DFT results

DFT-r2SCAN run on Ca2Sc5O9 in C2/m finished: bulk modulus K = 165 GPa
DFT-r2SCAN run on tetragonal ordered Mg0.8Cd0.2S in #87 finished: bulk modulus K = 80 GPa
DFT-r2SCAN run on half-Heusler ScNiSb in F-43m finished: bulk modulus K = 113 GPa
DFT-r2SCAN run on monoclinic BiZr8Te15 in #8 finished: bulk modulus K = 20 GPa
DFT-r2SCAN run on triclinic Na4Mg3ZnH12 in #2 finished: bulk modulus K = 43 GPa
DFT-r2SCAN run on CoSi4 in I4/mmm finished: bulk modulus K = 155 GPa
DFT-r2SCAN run on tetragonal Zr2Ge2PS in #99 finished: bulk modulus K = 126 GPa
DFT-r2SCAN run on triclinic Y6CdTcSi8O28 in #1 finished: bulk modulus K = 116 GPa
DFT-r2SCAN run on rhombohedral Fe3Co4Zn in #166 finished: bulk modulus K = 192 GPa
r2SCAN+rVV10 run on Rb2AgVTe4 in Fddd finished: bulk modulus K = 18 GPa
r2SCAN+rVV10 run on cubic ordered InSb0.25As0.75 in #215 finished: bulk modulus K = 56 GPa
DFT-r2SCAN run on CsSc3Hf2N6 in P-3m1 finished: bulk modulus K = 167 GPa
r2SCAN+rVV10 run on tetragonal RbNaNi2Rh2AlSi3 in #99 finished: bulk modulus K = 40 GPa
r2SCAN+rVV10 run on hexagonal RaNbO3 in #194 finished: bulk modulus K = 157 GPa
r2SCAN+rVV10 run on tetragonal IrIn20Sb19 in #82 finished: bulk modulus K = 47 GPa
r2SCAN+rVV10 run on NH4Mo3S6·NH3 in P-1 finished: bulk modulus K = 47 GPa
DFT-PBEsol run on Y3Ge2 in R-3 finished: bulk modulus K = 68 GPa
DFT-r2SCAN run on triclinic CsTeOF5 in #1 finished: bulk modulus K = 14 GPa
DFT-r2SCAN run on KBaHf6N9 in P312 finished: bulk modulus K = 147 GPa
DFT-r2SCAN run on tetragonal UCo2B2 in #139 finished: bulk modulus K = 148 GPa
DFT-r2SCAN run on orthorhombic Ba8Hf8O23(O2) in #47 finished: bulk modulus K = 169 GPa
DFT-r2SCAN run on monoclinic La2Ta2C3 in #12 finished: bulk modulus K = 130 GPa
DFT-r2SCAN run on tetragonal Hf4Ni15Sn in #123 finished: bulk modulus K = 196 GPa
r2SCAN+rVV10 run on SnS in P63mc finished: bulk modulus K = 22 GPa [lab value: SnS (Pnma): bulk modulus = 38.68 GPa (polycrystal, 97% dense, ultrasonic speeds)]